DFT results

crystal  space group  functional  remark  formation energy [eV/atom]  lab value
K2OsO2Br4  I4/mmm  MACE-MPA-0+D3(BJ) (machine-learned potential)  -  -1.3  -
orthorhombic MgPSe  Pmn2₁, no. 31  vdW-DF2  -  -0.5  -
TiZrTaSe6  P3m1  DFT (LDA)  doubtful: it includes the strain energy of another functional's geometry  -1.1  -
ZrCuSn  P-6m2  hybrid DFT (HSE06)  -  -0.4  -
trigonal V₂SSeTe₂  P3m1, no. 156  hybrid DFT (HSE06)  doubtful: it includes the strain energy of another functional's geometry  -0.8  -
MgCd4Hg3Te8  P3m1  r2SCAN+D3(BJ)  -  -0.4  -
tetragonal Na₂SeI₄  I4/mmm, no. 139  DFT-PBEsol  -  -0.8  -
rhombohedral SrAu₄P₂  R3̄m, no. 166  DFT (r2SCAN)  -  -0.3  -
tetragonal CdHg₂ZnTe₄  I4̄, no. 82  rev-vdW-DF2  -  -0.2  -
rhombohedral Cd₄Mg₃Se₂Te₅  R3m, no. 160  hybrid DFT (HSE06)  -  -0.8  -
tetragonal Hf₃TaPd₂  P4mm, no. 99  DFT-PBEsol  -  -0.4  -
Zn2LaS3  P-3m1  PET-OMat-S (machine-learned potential)  doubtful: it relaxed to a cell whose proportions differ from the given one's by over 8%  -1.0  -
cubic TiNi₂In  Fm3̄m, no. 225  DFT (LDA)  -  -0.4  formation enthalpy -114 kJ/mol, or -0.2954 eV/atom (298 K, direct reaction calorimetry)
orthorhombic Ti₅NbC₂N₄  Amm2, no. 38  DFT (r2SCAN)  -  -1.1  -
rhombohedral CoPtNiSi₃  R3m, no. 160  r2SCAN+rVV10  -  -0.3  -
RbY2AgS4  P-6m2  DFT (LDA)  -  -1.7  -
rhombohedral BaIn₂P₂  R3̄m, no. 166  vdW-DF-cx  doubtful: it includes the strain energy of another functional's geometry  -0.6  -
tetragonal TiZr₂Si₂  P4/mbm, no. 127  DFT (r2SCAN)  -  -0.9  -
monoclinic Na₂CuAg₃Cl₆  C2, no. 5  DFT-PBEsol  -  -0.9  -
trigonal SrLaPd₂As₂  P3̄m1, no. 164  DFT (r2SCAN)  -  -1.3  -
rhombohedral In₂GaAlAs₄  R3m, no. 160  rev-vdW-DF2  doubtful: it includes the strain energy of another functional's geometry  -0.3  -
orthorhombic TiIrRuCu  Pmmm, no. 47  r2SCAN+D3(BJ)  -  -0.4  -
tetragonal TaTiPd₂  P4mm, no. 99  PET-MAD-S 1.6 (machine-learned potential)  -  -0.4  -
PbSbO2F  P21/m  DFT-PBEsol  -  -1.6  -
In6P2AsSb3  P3m1  vdW-DF-cx  doubtful: it includes the strain energy of another functional's geometry  -0.1  -
SrHgO2  P63/mmc  DFT-PBEsol  -  -1.8  -
orthorhombic AgAl  Amm2, no. 38  SevenNet-l3i5 (machine-learned potential)  -  0.0  -
trigonal HfSn₂S₃Se₃  P3m1, no. 156  rev-vdW-DF2  doubtful: it includes the strain energy of another functional's geometry  -0.8  -
hexagonal AgCuAl  P6̄m2, no. 187  SevenNet-0 (machine-learned potential)  -  -0.1  -
cubic Ca₃MgO  Pm3̄m, no. 221  MS0  -  -1.2  -
trigonal Ti₂SnS₃Se₃  P3m1, no. 156  r2SCAN+D3(BJ)  -  -1.1  -
rhombohedral CoIr₃Sb₄Te₄  R3, no. 146  SCAN  doubtful: it includes the strain energy of another functional's geometry  -0.4  -